Within r2SCAN, scheelite-type BaWO<sub>4</sub> in I4<sub>1</sub>/a (after r2SCAN+rVV10 structural relaxation) (remark: of the electrons alone, at long wavelengths) is found to have a refractive index of 1.82 and an optical anisotropy Δn of 0.00105. In the lab, it shows a refractive index of 1.84.
Within OFR2, CaC2-type LuC<sub>2</sub> is found to have a volume per atom of 12 Å^3/atom.
Within LC-ωPBE, AgTaO3 in R3c (on the r2SCAN structure) is found to have a calculated electronic band gap of 8.8 eV.
Within HSE06+D3, α-Li<sub>3</sub>BO<sub>3</sub> is found to have a formation energy of -2.4 eV per atom.
Within B3LYP, titanite-type CaSi<sub>2</sub>O<sub>5</sub> is found to have a formation energy of -3.1 eV per atom. As measured, CaSi2O5 (P-1) has a formation enthalpy of -2483 kJ/mol (by high-temperature oxide melt calorimetry).
Within PBE, Zr<sub>2</sub>InC MAX phase is found to have a formation energy of -0.7 eV per atom.
Within revPBE, 3C-SiC is found to have a calculated minimum direct band gap of 4.53 eV. As measured, it has a smallest direct gap of 6.0 eV (cubic, 300 K).
Within RPBE, LaIr3 in R-3m is found to have a formation energy of -0.5 eV per atom.